First-principles data

At the DFT-r2SCAN level, Ta₂Nb₉ (C2/m) (under uniaxial strain of +1.5% in the [001] direction) shows a N(E) within ~0.4 eV of EF of 1.378 states/eV per atom, an E(ε) − E(0) of 1.428 meV/atom and a uniaxial stress (tension positive) of 1.535 GPa.
At the DFT-r2SCAN level, Fe₂CoPt₃ (Cmmm) (at 5 GPa) shows a N(E) within ~0.4 eV of EF of 0.633 states/eV per atom, a DOS spin polarization near EF of -52.83 % and a largest local spin magnetic moment μ_spin of 3.295 μ_B.
At the DFT (LDA) level, Ca4Al4P4CN3 (I4mm) (on the lattice of Ca4Fe4P4CN3) shows a N(E) within ~0.4 eV of EF of 0.300 states/eV per atom.
According to r2SCAN+rVV10, LaFe₄Al₈ (I4/mmm) (-0.75% biaxial strain parallel to (001)) has a N(E) within ~0.4 eV of EF of 0.511 states/eV per atom, a DOS spin polarization near EF of -41.38 % and a largest local spin magnetic moment μ_spin of 2.037 μ_B.
According to TASK, Ti₃IrCo₂ (P3̄m1) (under uniaxial strain of +3% in the [11̄00] direction) has a N(E) within ~0.4 eV of EF of 0.548 states/eV per atom, a DOS spin polarization near EF of 54.28 % and a largest local spin magnetic moment μ_spin of 1.684 μ_B.
According to DFT-PBEsol, SrIrRhO₆ (P3̄1c) has a N(E) within ~0.4 eV of EF of 0.651 states/eV per atom, a DOS spin polarization near EF of 10.53 %, a largest local spin magnetic moment μ_spin of 0.552 μ_B and a ΔE vs. P312 order of 0.019 meV/atom.
According to DFT-HSE06, CuGeSiP₃ (Cm) (-1.5% biaxial strain parallel to (100)) has a N(E) within ~0.4 eV of EF of 0.070 states/eV per atom.
According to DFT-r2SCAN, Au₆Sn₂Bi₃Sb (Amm2) (under uniaxial strain of -1.6% in the [001] direction) has a N(E) within ~0.4 eV of EF of 0.429 states/eV per atom, an E(ε) − E(0) of 2.808 meV/atom and a uniaxial stress (tension positive) of -2.364 GPa.
At the MGGAC level, Co₈Sn (I4/mmm) (AFM stacking of FM (001) layers) shows a N(E) within ~0.4 eV of EF of 1.069 states/eV per atom and a largest local spin magnetic moment μ_spin of 1.545 μ_B.
According to DFT-r2SCAN, Sc₇BiO₄Se₈ (I4mm) (fixed Sc₇BiO₄S₈ cell) (remark: doubtful: the average over energy may be far from the value at the Fermi level itself, and can even change the other way) has a N(E) within ~0.4 eV of EF of 0.175 states/eV per atom.
At the DFT-PBEsol level, Zr₆B₃N₂ (C2/m) (fixed Zr₆C₃N₂ cell) shows a N(E) within ~0.4 eV of EF of 0.438 states/eV per atom.
At the DFT-r2SCAN level, GeIrSi (Pnma) shows a N(E) within ~0.4 eV of EF of 0.344 states/eV per atom.
According to SCAN, CrV₂WN₄ (P6̄m2) (P6̄m2 configuration, 18% heteroatomic pairs) has a N(E) within ~0.4 eV of EF of 0.516 states/eV per atom.
According to HISS, TaNbNi₂Si₂ (Pmn2₁) (at 16 GPa) has a N(E) within ~0.4 eV of EF of 0.342 states/eV per atom.
At the DFT-r2SCAN level, VFe2C (Pna21) (-2.25% uniaxial strain along [100], other dimensions held) (remark: doubtful) shows a N(E) within ~0.4 eV of EF of 0.624 states/eV per atom, a DOS spin polarization near EF of -31.72 %, a largest local spin magnetic moment μ_spin of 2.259 μ_B, an E(ε) − E(0) of 5.116 meV/atom and a uniaxial stress (tension positive) of -7.144 GPa.
At the DFT-PBEsol level, CuCrO₄ (Cmcm) (under uniaxial strain of +0.8% in the [100] direction) (remark: doubtful: this method may have relaxed the cell to another structure than the given one) shows a N(E) within ~0.4 eV of EF of 0.426 states/eV per atom.
At the DFT-r2SCAN level, Ba₂CuFeO₃S (P4/nmm) (-1.2% biaxial strain parallel to (100)) shows a N(E) within ~0.4 eV of EF of 0.158 states/eV per atom, a DOS spin polarization near EF of -29.98 %, a largest local spin magnetic moment μ_spin of 3.978 μ_B, an E(ε) − E(0) of 2.352 meV/atom and a half-trace of the in-plane stress tensor (compression negative) of -1.739 GPa.
At the DFT-r2SCAN level, CoPdCu₄Zn₆ (I4/mmm) shows a N(E) within ~0.4 eV of EF of 0.331 states/eV per atom.
At the HISS level, ZrC12 (Fm-3m) shows a N(E) within ~0.4 eV of EF of 0.286 states/eV per atom.
At the DFT-r2SCAN level, TiNbMoCu (Pmmm) (+1.5% biaxial strain in the (001) plane) shows a N(E) within ~0.4 eV of EF of 0.850 states/eV per atom, an E(ε) − E(0) of 5.154 meV/atom and a half-trace of the in-plane stress tensor (compression negative) of 3.668 GPa.
At the BEEF-vdW level, CuP₂VS₆ (P2/c) (remark: not the ground state) shows a N(E) within ~0.4 eV of EF of 0.548 states/eV per atom, a DOS spin polarization near EF of 40.43 % and a largest local spin magnetic moment μ_spin of 1.964 μ_B.
According to DFT-PBEsol, TaPd9Ga2 (P4/mmm) has a N(E) within ~0.4 eV of EF of 0.473 states/eV per atom.
At the DFT-PBEsol level, Mn₅Si₃ (P6₃/mcm) (+1% (0001) biaxial strain, out-of-plane dimension fixed) (remark: doubtful: the average over energy may be far from the value at the Fermi level itself, and can even change the other way) shows a N(E) within ~0.4 eV of EF of 1.209 states/eV per atom.
At the DFT-HSE06 level, Zr₆FeCd₅ (Immm) (at 6 GPa) shows a N(E) within ~0.4 eV of EF of 0.379 states/eV per atom.
According to rev-vdW-DF2, Hf₃ZrS₅Te₃ (P3m1) (+0.8% biaxial strain parallel to (0001)) has a N(E) within ~0.4 eV of EF of 0.283 states/eV per atom, an E(ε) − E(0) of 1.017 meV/atom and a half-trace of the in-plane stress tensor (compression negative) of 0.985 GPa.
At the DFT-HSE06 level, Mg4Zr4Pd7Pt (Cm) shows a N(E) within ~0.4 eV of EF of 0.504 states/eV per atom.
According to MVS, CrN (I4/mmm) (+1% biaxial strain parallel to (110)) has a N(E) within ~0.4 eV of EF of 0.204 states/eV per atom and a largest local spin magnetic moment μ_spin of 2.702 μ_B. Measurements on unstrained CrN (orthorhombic antiferromagnetic, Pnma) find an ordered moment of 2.36 μB (for Cr, neutron diffraction).
According to rSCAN, VO (I4̄m2) has a N(E) within ~0.4 eV of EF of 0.426 states/eV per atom and a largest local spin magnetic moment μ_spin of 1.879 μ_B.
At the rVV10 level, VSn₃S₇Se (P3m1) (-3% (0001) biaxial strain, out-of-plane dimension fixed) shows a N(E) within ~0.4 eV of EF of 0.285 states/eV per atom, a DOS spin polarization near EF of 67.46 %, a largest local spin magnetic moment μ_spin of 1.100 μ_B, an E(ε) − E(0) of 18.59 meV/atom and a half-trace of the in-plane stress tensor (compression negative) of -4.778 GPa.
According to DFT-r2SCAN, Cr4Al11 (P-1) has a N(E) within ~0.4 eV of EF of 0.373 states/eV per atom, a DOS spin polarization near EF of -46.92 % and a largest local spin magnetic moment μ_spin of 2.110 μ_B.
At the optB88-vdW level, Pd2Bi (Cmc21) (on the lattice of Pd2Sb) shows a N(E) within ~0.4 eV of EF of 0.327 states/eV per atom.
At the DFT-PBEsol level, GaB₂As₃ (P6₃mc) (-0.5% biaxial strain parallel to (0001)) shows a N(E) within ~0.4 eV of EF of 0.116 states/eV per atom, an E(ε) − E(0) of 0.653 meV/atom and a half-trace of the in-plane stress tensor (compression negative) of -1.235 GPa.